BaAg2GeS4 (I-42m): theory against experiment

Volume. Calculations give 23.12 Å³/atom with PET-OMat-S+D3(BJ) (machine-learned potential), 23.91 Å³/atom with HSE06 hybrid DFT, 24.25 Å³/atom with DFT (PBE), 23.7 Å³/atom with r²SCANh, 22.73 Å³/atom with DFT (PBEsol), 25.01 Å³/atom with LAK, 24.52 Å³/atom with SevenNet-l3i5 (machine-learned potential), 23.22 Å³/atom with r²SCAN+rVV10, 23.71 Å³/atom with r2SCAN meta-GGA and 22.54 Å³/atom with HSE06+D3. In the lab it is 23.36 Å³/atom (diffraction).

Density. Calculations give 4.85 g/cm³ with r2SCAN meta-GGA, 4.81 g/cm³ with HSE06 hybrid DFT, 4.85 g/cm³ with r²SCANh, 5.1 g/cm³ with HSE06+D3, 4.74 g/cm³ with DFT (PBE), 4.95 g/cm³ with r²SCAN+rVV10 and 5.021 g/cm³ with DFT (PBEsol). Experiment gives 4.93 g/cm³ (tetragonal, calculated from X-ray cell) and 4.898 g/cm³ (tetragonal, calculated from X-ray cell).

Band gap. Calculations give 2.17 eV with DD-RSH-CAM with spin-orbit coupling, 1.66 eV with HSE06 hybrid DFT, 2.09 eV with an optimally tuned hybrid with spin-orbit coupling, 1.04 eV with r2SCAN meta-GGA, 0.45 eV with DFT (PBEsol), 1.60 eV with HSE06@PBE, 1.31 eV with LAK, 1.78 eV with mBJ, 1.70 eV with r²SCANh, 0.37 eV with DFT-LDA, 0.99 eV with r²SCAN+rVV10, 1.97 eV with PBE0, 0.71 eV with revTPSS and 0.55 eV with DFT (PBE). Measurements give 2.02 eV (optical gap, at room temperature, by diffuse reflectance, on a polycrystalline sample) and 2.12 eV (tetragonal).

Lattice constant c. Calculations give 8.082 Å with DFT (PBEsol) and 8.125 Å with r2SCAN meta-GGA. Experiment gives 8.021 Å (tetragonal) and 8.017 Å (tetragonal).

Lattice constant a. Calculations give 6.733 Å with DFT (PBEsol) and 6.825 Å with r2SCAN meta-GGA. Experiment gives 6.82 Å (tetragonal) and 6.834 Å (tetragonal).